| Formula | Symmetry | System | observed | Theory | Remark | Result |
|---|---|---|---|---|---|---|
| tetragonal LiLaMg$_2$ intermetallic | P4$_2$/mmc | (110) face | - | r²SCAN | - | surface energy per unit area 0.83 J m⁻² |
| Hf4Ti2RhIr5Bi2Sb4 | P-4m2 | - | - | r²SCAN with the gap of HSE06, with independent particles | - | optical constant k of the film at 365 nm 2.29; Re(ñ) of the film at 365 nm 4.18 |
| rhombohedral Zr$_2$HfAs$_2$Te$_2$ | R-3m | - | - | r²SCAN | - | rms group velocity of electrons at the Fermi energy 4.68 10⁵ m/s; ω$_p$ (E ∥ a) 3.64 eV; plasma energy along the b direction 3.64 eV; ω$_p$ (E ∥ c) 1.22 eV; plasma frequency anisotropy ω$_p$,mid/ω$_p$,min 3.0 |
| cubic scandium osmium carbide (ScOs$_3$C) | Pm-3m | - | - | r²SCAN | - | bulk elastic modulus 296 GPa |
| Bi2HgSe2S2 | R-3m | - | - | Meep, on r²SCAN+D4 with the gap of HSE06 | - | wire-grid polarizer extinction ratio at 365 nm 48.3 dB; transmittance of the wire-grid polariser at a wavelength of 365 nm 58 % |
| YGe2 | I41/amd | (105) surface | - | GGA-PBEsol | - | WF 4.01 eV |
| orthorhombic V$_2$SiO$_5$ | Fddd | - | - | r²SCAN+U | without scattering by spins | r2SCAN+U phonon thermal conductivity in the a direction at room temperature from Boltzmann transport theory 16.96 W/(m K); κ$_{lat}$,b (300 K, BTE, r²SCAN+U) 15.78 W/(m K); r²SCAN+U Boltzmann transport lattice thermal conductivity κ$_{lat}$ along [001] at room temperature 6.87 W/(m K); r2SCAN+U Boltzmann-transport lattice thermal conductivity κ$_l$ along the highest-κ direction at room temperature 16.96 W/(m K); average lattice thermal conductivity of the isotopically pure crystal at room temperature (BTE, r2SCAN+U) 13.22 W/(m K) |
| tetragonal CaSnBi$_2$ intermetallic | I-42d | - | - | r²SCAN | - | net spin moment 0.00 μ_B/atom |
| monoclinic rubidium aluminum vanadium oxide (RbAlV$_3$O$_8$) | Cm | - | - | r²SCAN+U | - | formation enthalpy -2.62 eV/atom |
| rhombohedral Ti$_2$PTe$_2$ | R-3m | - | - | HSE06+D3 | - | mass density 6.35 g/cc; energy relative to the most stable decomposition products -15 meV per atom |
| tetragonal cesium sodium antimonide (Cs$_4$Na$_4$Sb) | I4/m | - | - | r²SCAN | - | mass density 2.10 g/cc; energy relative to the most stable decomposition products 140 meV per atom; energy of cohesion 1.18 eV/atom; density of states at the Fermi energy 0.32 per eV per atom |
| monoclinic rubidium tin oxide (Rb$_6$Sn$_2$O$_7$) | P2$_1$ | - | - | r²SCAN | - | formation enthalpy -1.65 eV/atom |
| monoclinic BiSbS$_3$ | C2/m | - | - | r²SCAN | - | net spin moment 0.00 μ_B/atom |
| orthorhombic potassium hafnium oxide (K$_2$HfO$_3$) | Cmc2$_1$ | - | - | r²SCAN | - | net spin moment 0.00 μ_B/atom |
| cubic actinium gold arsenide (Ac$_3$Au$_3$As$_4$) | I-43d | - | - | r²SCAN | - | calculated band gap 0.25 eV |
| monoclinic thallium indium tin telluride (Tl$_2$In$_{10}$Sn$_3$Te$_{19}$) | C2 | - | - | r²SCAN+rVV10 | - | formation enthalpy -0.38 eV/atom |
| tetragonal ordered Hg$_{0.5}$Zn$_{0.5}$S | I-42d | - | - | G0W0 from r²SCAN (with r²SCAN's spin-orbit coupling added) | - | smallest direct bandgap in single-shot GW (G₀W₀) with spin–orbit effects 1.75 eV; calculated energy difference between the lowest direct and fundamental quasiparticle gaps (G₀W₀ including spin–orbit coupling) 0.00 eV |
| Mg2HfB6 | R-3m | - | - | r²SCAN | - | net spin moment 0.00 μ_B/atom |
| hexagonal scandium molybdenum carbide (Sc$_4$Mo$_5$C$_9$) | P-6m2 | - | - | r²SCAN | - | average volume per atom 11.0 Å³ per atom |
| monoclinic strontium indium gallium arsenide (Sr$_3$In$_4$Ga$_2$As$_6$) | C2/c | - | - | r²SCAN | - | shear modulus μ 35 GPa; Young's modulus (Y) 87 GPa |
| tetragonal sodium indium telluride (NaInTe$_2$) | I-42d | temperature: 300 | - | r²SCAN | - | lattice thermal conductivity along the most conductive direction at room temperature (BTE, r2SCAN) 0.74 W/(m K); isotopically pure average lattice thermal conductivity at room temperature (r2SCAN, BTE) 0.73 W/(m K); 4-phonon to total scattering rate ratio τ$_{4ph}$⁻¹/τ$_{tot}$⁻¹ for heat-carrying modes at room temperature (r2SCAN) 27 %; phonon mean free path at which the normalized cumulative κ$_L$ reaches 0.5 (BTE with r2SCAN, T = 300 K) 7.6 nm; a-axis lattice thermal conductivity at room temperature (r2SCAN, phonon BTE) 0.74 W/(m K); b-axis κ$_l$ at room temperature obtained by solving the BTE with the r²SCAN functional 0.74 W/(m K) |
| La2RuN3 | Immm | (001) surface | - | r²SCAN+rVV10 | - | surface energy per unit area 1.28 J m⁻² |
| orthorhombic ZnTeO$_4$ | Cmmm | temperature: 300 | - | Boltzmann equation in r²SCAN | - | BTE-calculated mean phonon thermal conductivity κ$_{ph}$ at room temperature using the r²SCAN functional 14.64 W/(m K); lowest principal lattice thermal conductivity at room temperature from the phonon Boltzmann equation with r2SCAN force constants 4.97 W/(m K); r2SCAN Boltzmann-transport lattice thermal conductivity anisotropy (highest/lowest direction) at room temperature 4.57; average frequency-normalised phonon linewidth at room temperature (Boltzmann transport, r2SCAN) 2.14 %; fraction of the phonon thermal conductivity carried by interband tunneling at room temperature (r2SCAN BTE) 2.23 % |
| orthorhombic barium cadmium zinc antimonide (BaCdZnSb$_2$) | Pnma | temperature: 600, bands: hse06, carriers: electrons, doping: 19 | - | AMSET without the carriers' screening of phonons (r²SCAN's bands fitted to HSE06's, with spin-orbit coupling) | - | AMSET electron drift mobility at T = 600 K 71 cm²/Vs; electron mobility μ$_e$ at 600 K along the second-highest-mobility axis (AMSET) 52 cm²/Vs; fraction of electron scattering due to polar phonons in the pure crystal at 600 K 91 %; Fröhlich scattering rate for electrons in the pristine material at 600 K 78.4 per ps; AMSET-calculated mobility at 600 K for an electron concentration of 10¹⁹ cm⁻³ 64 cm²/Vs; electron conductivity σ$_n$ at 600 K (10¹⁹ electrons/cm³, AMSET) 104 S/cm |
| Zr3N4 | Pnma | - | Zr3N4 (I-43d): volume 10.94 Å³/atom (diffraction) | HSE | - | average volume per atom 12.3 Å³ per atom |
| orthorhombic mercury arsenide (HgAs$_2$) | Pna2$_1$ | - | - | r²SCAN | - | calculated band gap 0.66 eV |
| monoclinic scandium indium sulfide (Sc$_2$InS$_4$) | C2/m | - | - | fully quasi-harmonic phonons in HSE06 (with r²SCAN's k-mesh correction) | - | HSE06 fully quasi-harmonic mean linear CTE at room temperature 8.5 ppm/°C |
| hexagonal barium chromium molybdenum oxide (Ba$_3$Cr$_2$MoO$_9$) | P6$_3$/mmc | - | - | r²SCAN+U, quasi-harmonic to first order | - | α$_V$/3 (300 K, r2SCAN+U) 9.8 ppm/°C; average linear CTE (300–1000 K, r2SCAN+U) 11.0 ppm/°C; r2SCAN+U Grüneisen parameter γ at room temperature 1.60; thermal pressure coefficient (∂P/∂T)_V at room temperature (r2SCAN+U) 3.98 MPa/K |
| tetragonal aluminum tantalum oxide (AlTaO$_4$) | I4$_1$md | temperature: 300, grain: 20 | AlTaO4 (C2/m): thermal conductivity 3.9 W/(m K) (polycrystal, 94.5% dense, 298 K, laser flash with DSC heat capacity) | HSE | - | c-axis κ$_l$ at room temperature obtained by solving the BTE at the HSE06 level 10.37 W/(m K) |
| (101)-oriented tetragonal Na$_3$PSe$_4$ surface | P-42$_1$c | - | - | r²SCAN+rVV10 | - | ionisation energy 4.20 eV |
| Ti8O5N3F8 | Pmmm | - | - | r²SCAN | - | hyperbolic window width ΔE 0.45 eV; metric chroma (C*) 16; CIE 1976 lightness (L*) 46; red–green coordinate a* 13; color coordinate b* 9; lowest plasma energy ħω_p over all polarisations 2.31 eV |
| monoclinic lead zirconium titanium oxide (Pb$_4$Zr$_3$TiO$_{12}$) | P2$_1$ | (011) face | - | r²SCAN | - | surface energy per unit area 0.91 J m⁻² |